Relaxed structures from a DFT study of Pt on Al's site in AlP (F-43m)

They can include metastable forms and reference structures, such as a clean host or a free molecule. Learned potentials proposed many of the starting structures, and made any amorphous part.

A periodic cell (Al26P27Pt, charge +1), relaxed in r2SCAN:
54
Lattice="-8.2175 0 8.2175 0 8.2175 8.2175 -8.2175 8.2175 0" pbc="T T T"
Al -2.741 0.079 2.744
Al -2.717 5.408 2.72
Al -8.179 5.519 2.748
Al -5.387 8.153 2.834
Al -8.204 10.922 2.765
P -4.106 4.087 4.11
P -9.572 9.586 4.144
P -6.826 6.832 4.16
Al -2.823 8.166 5.391
Al -5.477 0.079 5.473
Al -5.494 5.407 5.503
Al -10.951 5.493 5.485
Al -8.204 8.206 5.508
Al -10.945 10.97 5.492
Al -5.486 10.967 5.49
P -4.15 6.838 6.828
P -6.87 4.036 6.866
P -9.574 6.834 6.862
P -12.295 9.585 6.862
P -6.853 9.607 6.855
P -9.581 12.353 6.851
Pt -8.218 0.18 8.218
Al -8.217 5.44 8.218
Al -2.736 5.524 8.175
Al -10.931 8.205 8.23
Al -5.502 8.209 8.207
Al -13.678 10.918 8.227
Al -2.76 10.923 8.199
Al -8.216 10.978 8.22
Al -13.695 5.521 8.258
P -9.521 15.154 9.536
P -9.566 4.036 9.568
P -12.281 6.833 9.609
P -6.86 6.836 9.572
P -9.582 9.606 9.58
P -4.138 9.588 9.572
P -12.316 12.352 9.592
P -6.851 12.354 9.586
P -14.972 9.441 9.69
Al -5.486 5.494 10.949
Al -8.228 8.208 10.929
Al -10.946 10.968 10.947
Al -5.488 10.971 10.945
P -9.607 6.838 12.28
P -12.327 9.632 12.325
P -6.863 9.589 12.293
P -15.057 12.353 12.34
P -9.597 12.356 12.311
P -12.327 15.078 12.326
Al -8.257 5.523 13.692
Al -8.239 10.926 13.668
P -9.679 9.465 14.963
P -12.34 12.355 15.059
P -15.123 15.155 15.125

A periodic cell (Al26P27Pt, charge +1, atomic moments summing to 1.1 μB), relaxed in r2SCAN:
54
Lattice="-8.2175 0 8.2175 0 8.2175 8.2175 -8.2175 8.2175 0" pbc="T T T"
Al -5.468 5.452 0.046
Pt -8.213 8.212 0.003
Al -2.722 0.046 2.726
Al -5.466 2.722 2.749
Al -2.749 5.481 2.744
Al -8.172 5.451 2.756
Al -5.471 8.216 2.751
P -4.109 4.104 4.108
P -6.842 6.852 4.11
P -9.57 9.59 4.11
Al -5.495 0.046 5.491
Al -2.752 2.722 5.469
Al -8.197 2.764 5.479
Al -10.946 5.491 5.489
Al -5.47 5.481 5.472
Al -0.048 5.452 5.462
Al -8.207 8.214 5.483
Al -5.476 10.951 5.481
P -6.85 4.134 6.849
P -4.105 6.854 6.841
P -6.843 9.589 6.844
P -9.593 12.293 6.84
P -9.586 6.864 6.85
P -12.33 9.587 6.866
Al -10.951 2.761 8.238
Al -5.48 2.764 8.196
Al -8.217 5.499 8.219
Al -2.749 5.454 8.169
Al -10.956 8.213 8.228
Al -5.478 8.214 8.207
Al -8.217 10.937 8.218
P -9.585 4.133 9.586
P -12.332 6.854 9.593
P -6.847 6.864 9.585
P -15.075 9.584 9.586
P -9.592 9.588 9.59
P -4.105 9.588 9.569
P -12.326 12.335 9.601
P -6.842 12.293 9.594
P -9.543 15.03 9.55
Al -5.486 5.494 10.948
Al -8.238 2.766 10.96
Al -8.227 8.213 10.952
Al -10.954 10.951 10.959
P -9.594 6.852 12.323
P -12.323 9.599 12.329
P -6.866 9.589 12.324
P -15.05 12.335 12.327
P -9.599 12.334 12.329
P -12.325 15.072 12.328
Al -10.958 8.216 13.69
P -9.572 9.581 15.072
P -12.323 12.334 15.055
P -15.11 15.029 15.102

A periodic cell (Al26P27Pt, charge +3), relaxed in r2SCAN:
54
Lattice="-8.2175 0 8.2175 0 8.2175 8.2175 -8.2175 8.2175 0" pbc="T T T"
Al -2.755 2.764 0.082
Al -5.44 5.445 0.069
Al -5.474 2.76 2.741
Al -2.753 5.489 2.748
Al -2.778 0.083 2.779
Al -0.083 2.767 2.76
Al -8.151 5.444 2.782
Al -5.456 8.173 2.764
P -4.109 4.119 4.109
P -6.854 6.862 4.122
P -9.584 9.586 4.136
Al -5.439 0.082 5.437
Al -0.071 5.446 5.437
Al -8.137 2.762 5.461
Al -2.744 2.759 5.476
Al -10.932 5.482 5.501
Al -5.466 5.489 5.468
Al -8.215 8.216 5.506
Al -2.758 8.173 5.456
Al -5.487 10.937 5.489
P -6.848 4.14 6.848
P -9.585 6.854 6.854
P -4.12 6.865 6.852
P -12.302 9.586 6.851
P -6.849 9.59 6.851
P -9.577 12.314 6.857
Al -5.458 2.767 8.134
Al -2.777 5.448 8.145
Al -8.216 5.504 8.217
Al -10.934 8.218 8.221
Al -5.5 8.219 8.216
Al -8.216 10.934 8.219
Pt -8.212 16.38 8.223
P -15.12 9.554 9.534
P -9.587 4.142 9.586
P -12.318 6.864 9.581
P -6.849 6.855 9.582
P -9.586 9.59 9.585
P -4.132 9.587 9.584
P -12.331 12.315 9.606
P -6.858 12.317 9.579
P -9.581 15.085 9.585
Al -5.5 5.487 10.935
Al -8.217 8.219 10.93
Al -10.945 10.935 10.95
P -9.582 6.863 12.31
P -12.326 9.603 12.328
P -6.85 9.588 12.301
P -15.048 12.314 12.319
P -9.602 12.31 12.336
P -12.324 15.032 12.327
P -12.317 12.313 15.049
P -9.526 9.545 15.125
P -15.073 15.086 15.066

A periodic cell (Al26P27Pt, charge -1), relaxed in r2SCAN:
54
Lattice="-8.2175 0 8.2175 0 8.2175 8.2175 -8.2175 8.2175 0" pbc="T T T"
Al -2.775 5.472 2.71
Al -10.87 8.2 2.682
Al -5.525 8.242 2.735
Al -8.189 5.434 2.755
P -4.116 4.087 4.103
P -6.841 6.83 4.123
P -9.572 9.588 4.101
Al -0.045 5.436 5.448
Al -5.462 5.471 5.492
Al -8.215 8.205 5.474
Al -10.995 10.901 5.471
P -6.864 4.119 6.84
P -4.066 6.84 6.84
P -9.608 6.859 6.847
P -6.834 9.575 6.84
P -9.611 12.267 6.821
P -12.398 9.575 6.86
Pt -8.227 0.044 8.212
Al -8.226 5.487 8.211
Al -11.005 8.208 8.216
Al -5.443 8.204 8.2
Al -8.227 10.925 8.207
Al -10.904 13.683 8.211
Al -5.549 13.683 8.209
Al -5.546 2.735 8.259
P -9.438 14.997 9.54
P -9.595 4.12 9.575
P -12.383 6.844 9.574
P -6.845 6.865 9.571
P -15.103 9.595 9.641
P -9.616 9.577 9.579
P -4.062 9.574 9.56
P -12.33 12.34 9.576
P -6.846 12.265 9.595
Al -5.477 5.487 10.945
Al -8.24 8.204 10.949
Al -5.456 10.908 10.948
Al -8.197 2.766 10.954
Al -10.98 10.954 10.958
P -9.616 6.829 12.3
P -12.336 9.576 12.317
P -6.878 9.587 12.313
P -15.052 12.346 12.322
P -9.615 12.344 12.316
P -12.336 15.095 12.317
Al -10.926 8.248 13.686
Al -5.584 8.199 13.735
Al -13.687 10.954 13.68
Al -8.258 10.976 13.682
Al -10.977 13.703 13.689
P -9.57 9.598 15.004
P -12.342 12.342 15.06
P -15.229 14.996 15.099
Al -10.913 10.953 16.376

A periodic cell (Al26P27Pt, charge -1, atomic moments summing to 1.2 μB), relaxed in r2SCAN:
54
Lattice="-8.2175 0 8.2175 0 8.2175 8.2175 -8.2175 8.2175 0" pbc="T T T"
Al -2.722 5.442 2.725
Al -8.226 5.516 2.722
Al -10.933 8.22 2.722
Al -8.179 10.919 2.739
Al -5.445 8.207 2.774
P -4.107 4.098 4.11
P -6.835 6.836 4.128
P -9.58 9.587 4.121
Al -2.77 8.213 5.445
Al -5.5 0.003 5.498
Al -5.491 5.442 5.497
Al -8.209 8.208 5.484
Al -10.949 10.956 5.488
P -4.122 6.838 6.837
P -9.586 12.345 6.848
P -6.858 4.062 6.858
P -9.581 6.838 6.855
P -12.318 9.586 6.854
P -6.848 9.597 6.851
Pt -8.226 0.17 8.211
Al -8.216 5.445 8.218
Al -13.717 5.516 8.21
Al -2.714 5.518 8.227
Al -10.954 8.209 8.226
Al -5.478 8.209 8.211
Al -8.216 10.975 8.219
Al -13.7 10.918 8.256
P -9.576 4.062 9.578
P -12.31 6.836 9.599
P -6.853 6.84 9.581
P -9.585 9.598 9.586
P -4.113 9.586 9.581
P -12.317 12.344 9.583
P -6.847 12.344 9.59
P -9.539 15.117 9.552
P -14.998 9.531 9.66
Al -5.482 10.955 10.949
Al -8.224 8.209 10.954
Al -10.959 10.967 10.96
Al -13.692 13.693 10.96
P -9.598 6.837 12.311
P -12.328 9.604 12.325
P -6.853 9.588 12.316
P -15.068 12.344 12.336
P -9.585 12.346 12.314
P -12.327 15.077 12.326
Al -8.206 5.518 13.718
Al -8.258 10.924 13.694
Al -13.692 10.967 13.694
Al -10.96 13.692 13.692
P -9.662 9.552 14.985
P -12.337 12.346 15.069
P -15.105 15.118 15.111
Al -10.955 10.923 16.394

A periodic cell (Al26P27Pt, charge -3), relaxed in r2SCAN:
54
Lattice="-8.2175 0 8.2175 0 8.2175 8.2175 -8.2175 8.2175 0" pbc="T T T"
P -4.111 4.117 4.11
P -6.846 6.847 4.095
P -9.591 9.591 4.101
Al -5.49 5.485 5.493
Al -8.214 8.215 5.46
Al -10.951 10.955 5.484
P -6.847 4.089 6.849
P -9.589 6.848 6.847
P -12.337 9.591 6.842
P -6.844 9.596 6.843
P -9.589 12.343 6.846
P -4.093 6.848 6.85
Pt -8.222 0.054 8.214
Al -8.216 5.455 8.216
Al -10.976 8.217 8.22
Al -5.46 8.216 8.215
Al -8.216 10.978 8.219
Al -13.732 10.911 8.279
Al -10.914 13.734 8.276
P -9.584 4.092 9.587
P -12.34 6.846 9.587
P -6.849 6.848 9.588
P -15.069 9.568 9.587
P -9.591 9.595 9.591
P -4.096 9.588 9.59
P -12.33 12.333 9.575
P -6.846 12.344 9.59
P -9.561 15.085 9.57
Al -10.945 5.482 10.945
Al -13.729 8.274 10.922
Al -16.376 10.912 10.922
Al -5.482 10.952 10.949
Al -8.273 13.734 10.918
Al -10.917 16.381 10.922
Al -8.219 8.218 10.977
Al -10.974 10.969 10.977
Al -13.687 13.679 10.967
P -9.586 6.846 12.338
P -12.325 9.574 12.327
P -6.842 9.592 12.337
P -15.078 12.333 12.323
P -9.573 12.329 12.33
P -12.327 15.073 12.325
Al -10.92 8.274 13.731
Al -8.278 10.91 13.734
Al -13.675 10.97 13.678
Al -16.378 13.735 13.737
Al -10.965 13.675 13.685
Al -13.733 16.38 13.733
P -9.584 9.569 15.068
P -12.321 12.331 15.08
P -15.087 15.085 15.089
Al -10.917 10.912 16.376
Al -13.736 13.733 16.378

A periodic cell (Al26P27Pt, charge -2, atomic moments summing to 0.6 μB), relaxed in r2SCAN:
54
Lattice="-8.2175 0 8.2175 0 8.2175 8.2175 -8.2175 8.2175 0" pbc="T T T"
P -4.114 4.092 4.095
P -6.848 6.83 4.091
P -9.584 9.581 4.084
Al -5.485 5.465 5.476
Al -8.216 8.203 5.452
Al -10.969 10.922 5.467
Al -8.204 13.693 5.493
P -6.855 4.095 6.84
P -9.596 6.845 6.835
P -4.098 6.832 6.834
P -12.355 9.577 6.847
P -6.843 9.577 6.83
P -9.599 12.297 6.828
Pt -8.224 0.065 8.204
Al -8.224 5.461 8.207
Al -10.983 8.202 8.213
Al -5.46 8.204 8.201
Al -8.222 10.943 8.207
Al -10.924 13.697 8.228
Al -5.519 13.696 8.184
Al -13.735 10.93 8.261
P -9.526 15.038 9.526
P -9.59 4.093 9.574
P -12.35 6.835 9.579
P -6.85 6.846 9.574
P -15.057 9.577 9.604
P -9.602 9.578 9.582
P -4.09 9.579 9.567
P -12.329 12.332 9.569
P -6.845 12.297 9.584
Al -10.96 5.468 10.935
Al -13.726 8.246 10.93
Al -16.389 10.934 10.922
Al -5.479 10.919 10.949
Al -8.24 13.694 10.919
Al -10.903 16.392 10.895
Al -8.23 8.201 10.961
Al -10.979 10.955 10.96
Al -13.691 13.683 10.951
P -9.599 6.83 12.323
P -12.33 9.568 12.316
P -6.866 9.577 12.331
P -15.071 12.332 12.315
P -9.592 12.331 12.309
P -12.332 15.078 12.315
Al -10.937 8.247 13.705
Al -8.275 10.937 13.71
Al -13.685 10.954 13.669
Al -10.97 13.68 13.676
Al -13.759 16.39 13.738
P -9.604 9.581 15.028
P -12.335 12.33 15.057
P -15.135 15.035 15.106
Al -10.928 10.931 16.367

A periodic cell (Al26P27Pt, atomic moments summing to 0.6 μB), relaxed in r2SCAN:
54
Lattice="-8.2175 0 8.2175 0 8.2175 8.2175 -8.2175 8.2175 0" pbc="T T T"
Al -2.706 0.03 2.71
Al -2.744 5.434 2.717
Al -8.185 5.475 2.74
Al -8.204 10.941 2.739
Al -5.456 8.194 2.779
P -4.114 4.08 4.104
P -6.836 6.827 4.134
P -9.573 9.581 4.118
Al -5.484 5.433 5.49
Al -0.043 5.481 5.469
Al -8.214 8.197 5.486
Al -10.971 10.929 5.478
P -6.87 4.072 6.85
P -4.115 6.834 6.825
P -6.847 9.584 6.841
P -9.598 12.302 6.835
P -9.596 6.839 6.851
P -12.345 9.574 6.86
Pt -8.246 0.123 8.197
Al -8.225 5.457 8.211
Al -2.718 5.49 8.185
Al -10.972 8.196 8.223
Al -5.478 8.2 8.198
Al -13.721 10.929 8.237
Al -8.224 10.941 8.212
Al -5.511 13.7 8.235
P -9.49 15.074 9.533
P -9.585 4.072 9.567
P -12.333 6.827 9.594
P -6.859 6.846 9.569
P -9.606 9.584 9.578
P -4.105 9.577 9.559
P -12.327 12.342 9.578
P -6.85 12.297 9.589
P -15.035 9.511 9.655
Al -5.487 5.484 10.943
Al -8.238 8.203 10.938
Al -5.474 10.929 10.948
Al -10.968 10.958 10.948
P -9.613 6.831 12.292
P -12.339 9.602 12.314
P -6.877 9.585 12.307
P -15.067 12.346 12.325
P -9.607 12.349 12.303
P -12.337 15.081 12.316
Al -10.995 8.205 13.639
Al -5.53 8.245 13.712
Al -13.704 10.958 13.686
Al -8.258 10.95 13.673
Al -10.968 13.701 13.689
P -9.656 9.549 14.969
P -12.351 12.348 15.051
P -15.164 15.072 15.123
Al -10.961 10.943 16.391

A periodic cell (Al26P27Pt, atomic moments summing to 1.7 μB), relaxed in r2SCAN:
54
Lattice="-8.2175 0 8.2175 0 8.2175 8.2175 -8.2175 8.2175 0" pbc="T T T"
Al -2.731 2.733 0.013
Al -5.472 5.474 0.009
Al -2.74 0.014 2.74
Al -5.477 2.746 2.741
Al -0.01 2.735 2.734
Al -8.211 5.474 2.745
P -4.109 4.119 4.109
P -6.849 6.855 4.107
P -9.588 9.592 4.114
Al -5.477 0.014 5.478
Al -8.208 2.733 5.486
Al -2.74 2.746 5.476
Al -10.951 5.473 5.484
Al -5.478 5.486 5.476
Al -0.008 5.476 5.475
Al -8.216 8.218 5.48
P -6.847 4.119 6.846
P -9.586 6.853 6.848
P -4.109 6.855 6.848
P -12.32 9.592 6.846
P -6.848 9.593 6.848
P -9.587 12.329 6.847
Al -5.484 2.735 8.204
Al -8.217 5.48 8.218
Al -2.743 5.476 8.207
Al -10.955 8.218 8.219
Al -5.479 8.218 8.217
Al -8.217 10.958 8.218
Pt -8.216 16.422 8.219
P -9.588 4.119 9.589
P -12.326 6.855 9.586
P -6.849 6.853 9.586
P -15.071 9.582 9.581
P -9.586 9.592 9.587
P -4.114 9.592 9.589
P -12.331 12.322 9.59
P -6.848 12.329 9.587
P -9.59 15.06 9.591
Al -10.957 5.486 10.958
Al -5.483 5.475 10.952
Al -13.697 8.22 10.955
Al -8.218 8.218 10.957
Al -10.957 10.953 10.961
P -9.586 6.855 12.327
P -12.324 9.591 12.328
P -6.847 9.592 12.322
P -15.062 12.322 12.322
P -9.588 12.321 12.333
P -12.326 15.059 12.327
Al -10.952 8.22 13.701
Al -13.692 10.953 13.694
P -9.578 9.58 15.076
P -12.319 12.321 15.064
P -15.06 15.059 15.063

A periodic cell (Al26P27Pt, charge +2, atomic moments summing to 0.6 μB), relaxed in r2SCAN:
54
Lattice="-8.2175 0 8.2175 0 8.2175 8.2175 -8.2175 8.2175 0" pbc="T T T"
Al -2.76 2.738 0.034
Al -5.45 5.479 0.055
Al -5.483 2.76 2.733
Al -2.737 5.452 2.738
Al -2.764 0.084 2.765
Al -0.038 2.739 2.761
Al -8.167 5.479 2.771
Al -5.426 8.164 2.794
P -4.107 4.101 4.11
P -6.842 6.851 4.142
P -9.58 9.589 4.139
Al -2.785 8.171 5.429
Al -5.455 0.085 5.452
Al -8.187 2.738 5.454
Al -2.732 2.759 5.486
Al -10.939 5.49 5.496
Al -5.478 5.452 5.481
Al -0.053 5.483 5.451
Al -8.212 8.215 5.507
Al -5.486 10.948 5.489
P -4.137 6.855 6.842
P -6.857 4.091 6.852
P -9.576 6.844 6.86
P -12.297 9.588 6.855
P -6.853 9.6 6.855
P -9.576 12.339 6.856
Pt -8.216 0.025 8.219
Al -5.46 2.737 8.175
Al -8.217 5.468 8.218
Al -2.763 5.482 8.161
Al -10.93 8.214 8.223
Al -5.504 8.215 8.214
Al -8.215 10.96 8.22
P -9.58 4.092 9.58
P -6.859 6.845 9.575
P -12.296 6.852 9.594
P -15.047 9.5 9.61
P -9.582 9.599 9.581
P -4.136 9.59 9.58
P -12.326 12.33 9.602
P -6.856 12.341 9.582
P -9.562 15.105 9.573
Al -5.496 5.492 10.939
Al -8.221 8.216 10.929
Al -10.945 10.948 10.949
P -9.593 6.854 12.295
P -12.326 9.612 12.326
P -6.855 9.591 12.296
P -15.05 12.332 12.328
P -9.602 12.333 12.325
P -12.326 15.052 12.326
P -9.604 9.512 15.045
P -12.327 12.332 15.051
P -15.081 15.105 15.089

A periodic cell (Al63P64Pt, charge +1), relaxed in r2SCAN:
128
Lattice="-10.9567 0 10.9567 0 10.9567 10.9567 -10.9567 10.9567 0" pbc="T T T"
Al -5.485 5.482 0.004
Al -8.229 8.271 0.045
Al -2.729 0.06 2.733
Al -2.725 5.436 2.725
Al -8.217 5.481 2.74
Al -5.455 8.185 2.747
Al -10.911 8.266 2.739
Al -8.115 10.918 2.848
Al -10.947 13.655 2.75
P -4.106 4.094 4.107
P -6.843 6.835 4.114
P -12.313 12.322 4.138
P -9.561 9.583 4.154
Al -5.479 0.036 5.478
Al -10.954 5.482 5.471
Al -5.478 5.46 5.479
Al -0.006 5.481 5.485
Al -13.69 8.229 5.481
Al -8.208 8.184 5.507
Al -2.747 8.185 5.453
Al -10.943 10.95 5.51
Al -5.479 10.932 5.478
Al -13.694 13.702 5.492
Al -8.207 13.701 5.498
P -4.113 6.835 6.844
P -6.851 4.094 6.851
P -9.589 6.824 6.867
P -12.322 9.58 6.86
P -6.852 9.576 6.857
P -15.054 12.325 6.862
P -9.581 12.336 6.86
P -12.322 15.068 6.859
Al -2.841 10.926 8.111
Al -8.229 0.061 8.223
Al -8.232 5.436 8.232
Al -2.739 5.482 8.219
Al -16.434 8.23 8.225
Al -10.954 8.204 8.228
Al -5.499 8.186 8.212
Al -8.222 10.95 8.223
Al -13.685 10.953 8.23
Al -16.426 13.701 8.221
Al -10.952 13.703 8.23
Al -5.497 13.701 8.206
P -9.608 4.051 9.604
P -12.325 6.832 9.59
P -6.866 6.825 9.588
P -15.057 9.58 9.592
P -9.591 9.581 9.59
P -4.144 9.589 9.561
P -17.782 12.319 9.601
P -12.323 12.332 9.591
P -6.859 12.336 9.581
P -15.057 15.067 9.591
P -9.586 15.089 9.586
P -12.326 17.822 9.586
Al -2.725 8.275 10.911
Al -5.506 10.952 10.943
Al -2.745 13.656 10.941
Pt -10.961 0.186 10.954
Al -10.958 5.457 10.956
Al -5.473 5.481 10.95
Al -13.688 8.205 10.96
Al -8.227 8.205 10.954
Al -16.408 10.95 10.971
Al -10.957 10.955 10.957
Al -19.174 13.651 10.967
Al -13.685 13.703 10.962
Al -8.228 13.704 10.952
Al -10.956 16.45 10.958
P -12.308 4.051 12.308
P -15.048 6.824 12.325
P -9.59 6.831 12.323
P -12.324 9.581 12.322
P -6.858 9.581 12.32
P -15.056 12.336 12.332
P -9.591 12.333 12.322
P -4.13 12.321 12.311
P -17.807 15.053 12.336
P -12.328 15.089 12.327
P -6.856 15.068 12.322
P -15.046 17.845 12.313
P -9.586 17.822 12.33
P -12.245 20.638 12.264
P -17.767 9.585 12.353
P -20.458 12.183 12.425
Al -10.96 8.205 13.685
Al -5.481 8.23 13.687
Al -13.692 10.949 13.691
Al -8.229 10.954 13.683
Al -16.418 13.7 13.707
Al -10.962 13.703 13.684
Al -5.488 13.702 13.692
Al -19.173 16.435 13.698
Al -13.688 16.465 13.689
P -12.325 6.824 15.046
P -12.317 17.843 15.049
P -15.06 9.576 15.059
P -9.592 9.581 15.053
P -17.76 12.348 15.112
P -12.334 12.336 15.052
P -6.861 12.326 15.051
P -20.533 15.057 15.067
P -15.061 15.1 15.058
P -9.592 15.069 15.056
P -17.808 17.819 15.062
P -15.052 20.556 15.051
Al -8.226 8.23 16.431
Al -10.97 10.951 16.404
Al -13.708 13.701 16.415
Al -8.221 13.703 16.422
Al -16.437 16.456 16.434
P -12.353 9.587 17.762
P -15.113 12.349 17.757
P -9.603 12.323 17.777
P -17.811 15.1 17.811
P -12.339 15.06 17.799
P -20.555 17.843 17.822
P -15.066 17.819 17.806
P -17.82 20.556 17.818
Al -11.003 8.271 19.179
Al -10.973 13.661 19.159
Al -13.7 16.436 19.171
Al -19.182 16.465 19.182
P -12.415 12.201 20.442
P -15.068 15.057 20.532
P -17.825 17.845 20.555
P -20.619 20.639 20.614

A periodic cell (Al63P64Pt, charge -1, atomic moments summing to 1.2 μB), relaxed in r2SCAN:
128
Lattice="-10.9567 0 10.9567 0 10.9567 10.9567 -10.9567 10.9567 0" pbc="T T T"
Al -2.724 5.448 2.725
Al -5.471 8.206 2.737
Al -10.961 8.265 2.715
Al -13.664 10.953 2.709
Al -8.179 10.957 2.78
P -4.107 4.1 4.107
P -6.847 6.841 4.112
P -9.573 9.582 4.123
P -12.322 12.324 4.112
Al -5.479 0.004 5.479
Al -5.478 5.468 5.48
Al -13.695 8.222 5.473
Al -8.22 8.206 5.488
Al -2.736 8.207 5.472
Al -10.95 10.953 5.475
Al -5.479 10.959 5.478
Al -13.687 13.69 5.478
P -4.11 6.842 6.848
P -6.846 9.582 6.848
P -12.323 15.07 6.849
P -6.85 4.1 6.851
P -9.589 6.831 6.856
P -12.322 9.586 6.851
P -15.063 12.326 6.853
P -9.586 12.329 6.851
Al -8.233 5.448 8.233
Al -16.441 8.222 8.219
Al -10.957 8.207 8.22
Al -5.484 8.207 8.223
Al -13.694 10.952 8.222
Al -8.216 10.955 8.217
Al -16.438 13.69 8.228
Al -10.952 13.702 8.221
Al -13.689 16.441 8.226
P -9.597 4.07 9.595
P -12.324 6.837 9.59
P -6.855 6.832 9.589
P -15.065 9.585 9.593
P -9.588 9.584 9.588
P -4.119 9.585 9.574
P -17.805 12.324 9.592
P -12.326 12.33 9.589
P -6.85 12.329 9.586
P -15.066 15.07 9.592
P -9.588 15.081 9.589
P -12.328 17.822 9.585
Pt -10.965 0.162 10.95
Al -10.957 5.449 10.957
Al -13.695 8.207 10.957
Al -8.219 8.207 10.958
Al -19.203 8.266 10.953
Al -2.708 8.268 10.963
Al -16.441 10.954 10.964
Al -10.957 10.956 10.957
Al -5.473 10.954 10.95
Al -19.192 13.653 10.991
Al -13.694 13.702 10.963
Al -8.219 13.702 10.953
Al -16.431 16.439 10.97
Al -10.956 16.46 10.958
P -12.318 4.07 12.318
P -15.059 6.832 12.326
P -9.591 6.837 12.324
P -17.793 9.582 12.341
P -12.326 9.584 12.326
P -6.85 9.586 12.321
P -15.065 12.329 12.328
P -9.589 12.33 12.325
P -4.109 12.324 12.321
P -17.803 15.064 12.329
P -12.326 15.081 12.326
P -6.848 15.07 12.323
P -15.054 17.828 12.318
P -9.585 17.822 12.33
P -12.273 20.6 12.283
P -20.481 12.27 12.394
Al -10.957 8.207 13.694
Al -5.474 8.222 13.695
Al -13.698 10.955 13.698
Al -8.22 10.952 13.693
Al -21.881 13.654 13.683
Al -16.433 13.7 13.704
Al -10.962 13.703 13.694
Al -5.476 13.69 13.687
Al -19.172 16.429 13.7
Al -8.224 16.44 13.69
Al -13.695 16.457 13.695
P -12.325 6.832 15.059
P -15.067 9.582 15.067
P -9.593 9.586 15.063
P -17.78 12.336 15.092
P -12.328 12.329 15.063
P -6.852 12.326 15.062
P -20.542 15.065 15.07
P -15.063 15.083 15.062
P -9.592 15.071 15.066
P -17.807 17.813 15.064
P -12.319 17.827 15.056
P -15.059 20.555 15.058
Al -8.219 8.223 16.441
Al -10.964 10.954 16.44
Al -19.167 13.7 16.439
Al -13.704 13.701 16.432
Al -8.227 13.69 16.437
Al -21.901 16.44 16.441
Al -16.436 16.445 16.435
Al -10.971 16.441 16.43
P -12.34 9.584 17.793
P -15.094 12.337 17.777
P -9.593 12.325 17.803
P -17.809 15.083 17.809
P -12.33 15.069 17.798
P -20.552 17.828 17.816
P -15.066 17.813 17.805
P -17.813 20.555 17.812
Al -13.736 10.962 19.133
Al -10.951 8.268 19.204
Al -8.25 10.953 19.205
Al -16.438 13.7 19.168
Al -10.993 13.66 19.183
Al -13.7 16.43 19.171
Al -19.176 16.457 19.177
P -12.398 12.287 20.469
P -15.072 15.068 20.541
P -17.816 17.828 20.552
P -20.591 20.6 20.595
Al -13.685 13.658 21.878
Al -16.442 16.44 21.9

A periodic cell (Al63P64Pt, charge -2, atomic moments summing to 0.6 μB), relaxed in r2SCAN:
128
Lattice="-10.9567 0 10.9567 0 10.9567 10.9567 -10.9567 10.9567 0" pbc="T T T"
P -4.106 4.105 4.106
P -6.849 6.844 4.109
P -9.583 9.584 4.097
P -12.316 12.331 4.089
Al -5.479 5.471 5.479
Al -8.224 8.226 5.471
Al -10.953 10.956 5.452
Al -13.686 13.678 5.464
P -9.587 6.846 6.845
P -4.109 6.844 6.848
P -12.325 9.593 6.842
P -6.839 9.587 6.842
P -15.071 12.324 6.846
P -9.585 12.324 6.841
P -12.325 15.062 6.838
P -6.852 4.105 6.852
Al -8.229 5.47 8.23
Al -10.959 8.216 8.212
Al -5.466 8.226 8.227
Al -13.701 10.952 8.215
Al -8.208 10.958 8.211
Al -16.455 13.677 8.231
Al -10.951 13.696 8.212
Al -13.695 16.424 8.22
Al -10.941 19.189 8.251
P -9.59 4.105 9.59
P -6.843 6.847 9.588
P -12.326 6.852 9.589
P -15.075 9.592 9.59
P -9.585 9.589 9.586
P -4.09 9.584 9.584
P -17.832 12.328 9.599
P -12.328 12.328 9.587
P -6.838 12.324 9.587
P -15.078 15.061 9.59
P -9.585 15.068 9.586
P -12.335 17.79 9.578
Al -8.259 19.193 10.938
Pt -10.957 0.075 10.953
Al -10.957 5.463 10.958
Al -13.704 8.216 10.955
Al -8.21 8.217 10.96
Al -16.466 10.954 10.962
Al -10.957 10.957 10.957
Al -5.446 10.955 10.953
Al -19.213 13.679 11.006
Al -13.704 13.696 10.963
Al -8.209 13.696 10.952
Al -16.432 16.439 10.974
Al -10.957 16.446 10.957
Al -13.653 19.194 10.976
P -12.324 4.104 12.326
P -15.073 6.846 12.327
P -9.588 6.852 12.326
P -17.825 9.585 12.33
P -12.329 9.589 12.328
P -6.838 9.593 12.324
P -15.076 12.324 12.328
P -9.586 12.328 12.328
P -4.082 12.329 12.316
P -17.8 15.077 12.326
P -12.329 15.068 12.328
P -6.836 15.062 12.325
P -15.061 17.811 12.322
P -9.58 17.79 12.335
P -12.253 20.529 12.266
P -20.534 12.335 12.351
Al -13.62 21.883 13.626
Al -13.686 5.47 13.685
Al -16.448 8.227 13.687
Al -10.955 8.216 13.703
Al -19.201 10.996 13.675
Al -13.705 10.958 13.704
Al -8.213 10.952 13.699
Al -21.867 13.685 13.669
Al -16.447 13.7 13.702
Al -10.963 13.696 13.703
Al -5.46 13.678 13.684
Al -19.17 16.435 13.701
Al -13.699 16.447 13.7
Al -8.219 16.425 13.694
Al -16.42 19.176 13.696
Al -10.972 19.19 13.663
P -15.045 20.559 15.046
P -12.328 6.846 15.07
P -15.075 9.587 15.072
P -9.589 9.592 15.072
P -17.799 12.326 15.072
P -12.328 12.324 15.073
P -6.844 12.324 15.069
P -20.543 15.08 15.075
P -15.066 15.069 15.066
P -9.589 15.062 15.076
P -17.802 17.818 15.067
P -12.322 17.809 15.064
Al -13.69 8.226 16.444
Al -16.436 10.981 16.436
Al -19.168 13.701 16.426
Al -13.701 13.7 16.447
Al -21.898 16.439 16.438
Al -16.435 16.441 16.436
Al -10.973 16.439 16.433
Al -19.175 19.175 16.448
Al -13.695 19.175 16.423
Al -16.436 21.898 16.435
Al -10.961 10.954 16.462
Al -8.23 13.678 16.451
P -12.331 9.583 17.817
P -15.071 12.325 17.798
P -9.599 12.329 17.826
P -17.803 15.069 17.806
P -12.327 15.079 17.797
P -20.549 17.808 17.806
P -15.067 17.817 17.805
P -17.826 20.559 17.825
Al -13.67 10.995 19.196
Al -16.422 13.7 19.17
Al -11.003 13.684 19.204
Al -19.171 16.446 19.171
Al -13.7 16.434 19.171
Al -16.45 19.175 19.175
Al -19.25 21.881 19.246
P -12.339 12.336 20.521
P -15.071 15.077 20.545
P -17.81 17.81 20.549
P -20.616 20.526 20.604
Al -13.658 13.681 21.866
Al -16.438 16.439 21.896
